Within PBEsol, the (11-20) surface of MoCoNiSi3 [R3m] (5.7 Å film) is found to have a calculated energy gap of 0.00 eV.
Within PBE, Rb4PCl [Pmn21] (remark: doubtful: the gap is so narrow that the bands may be crossed or inverted) is found to have a calculated energy gap of 0.14 eV.
As measured, bulk SnTe (rock salt, Fm-3m) has a band gap of 0.18 eV. the rock-salt SnTe (110) surface (9.1-Å-thick slab) was studied in HSE06, where its calculated energy gap equals 0.97 eV.
Sr2TiSnO6 [P4/mmm] was studied in PBE0, where its calculated energy gap equals 4.95 eV.